First-principles data

TiSr2N2Br2 (space group I4/mmm, No. 139), at 20 GPa | PBE+rVV10L | volume per atom: 16 Å³ per atom
Si2CN4 (space group Aea2), -2% biaxial strain in the (001) plane | PET-OMAD-S (machine-learned potential) | volume per atom: 13 Å³ per atom
NiFeBi2O6 (space group R3, No. 146), +2.25% uniaxial strain along [0001] | SevenNet-l3i5 (machine-learned potential) | volume per atom: 13 Å³ per atom
Ca2Mg2OF6 (space group Pmmn) | MACE-MPA-0 (machine-learned potential) | volume per atom: 13 Å³ per atom
PtRuO4 (space group Cmmm, No. 65) | SevenNet-0 (machine-learned potential) | volume per atom: 11 Å³ per atom
Cd3Zn2Mg3Te8 (space group Pm, No. 6) | r²SCAN | volume per atom: 33 Å³ per atom
Ta3Al3C5 (space group P63/mmc), -1% uniaxial strain along [1-100] | GGA-PBEsol | volume per atom: 11 Å³ per atom
PtCoTi2Zr2 (space group C2/m, No. 12), -1% biaxial strain in the (100) plane | GGA-PBEsol | volume per atom: 16 Å³ per atom
GeBiGaS4 (space group I-4m2, No. 119), at 1.5 GPa | GGA-PBE | volume per atom: 22 Å³ per atom
CdZnMg4O6 (space group Pm, No. 6), +1% biaxial strain in the (001) plane | MACE-MPA-0 (machine-learned potential) | volume per atom: 11 Å³ per atom
ZrFeLi2F8 (space group I-4, No. 82) | PBE+U | volume per atom: 11 Å³ per atom
LiPdAl2 (space group Fm-3m) | WC | volume per atom: 14 Å³ per atom [measured: volume = 13.81 Å³/atom (diffraction)]
Na5Cl4Br (space group R-3m), -2.4% biaxial strain in the (0001) plane | GGA-PBEsol | volume per atom: 22 Å³ per atom
tetragonal lead titanium oxide, +1.2% uniaxial strain along [001] | GGA-PBE | volume per atom: 14 Å³ per atom [measured: unstrained PbTiO3 (P4mm): volume = 12.67 Å³/atom (158 K, diffraction)]
NbTaTiC3 (space group I4mm, No. 107), +0.5% uniaxial strain along [110] | GGA-PBE | volume per atom: 11 Å³ per atom
NbTiVO6 (space group Cm, No. 8), -3% biaxial strain in the (001) plane | MACE-MPA-0 (machine-learned potential) | volume per atom: 12 Å³ per atom
rock-salt lead(II) selenide (space group Fm-3m, No. 225), at 1 GPa | GGA-PBE | volume per atom: 29 Å³ per atom [measured: PbSe (Fm-3m) at ambient pressure: volume = 28.45 Å³/atom (120 K, diffraction)]
TiMoCoNi (space group F-43m) | GGA-PBE | volume per atom: 13 Å³ per atom
Mo2W2Se3Te5 (space group P3m1, No. 156) | rev-vdW-DF2 | volume per atom: 23 Å³ per atom
TiSi2O6 (space group C2, No. 5) | MACE-MPA-0 (machine-learned potential) | volume per atom: 15 Å³ per atom
B2 lithium auride | GGA-PBEsol | volume per atom: 15 Å³ per atom
MgZnSn2O6 (space group R3) | GGA-PBE | volume per atom: 12 Å³ per atom
AgBiO2 (space group P4mm) | GGA-PBE | volume per atom: 16 Å³ per atom
Cu2NiSnSe4 (space group I-4), +0.5% biaxial strain in the (110) plane | GGA-PBEsol | volume per atom: 22 Å³ per atom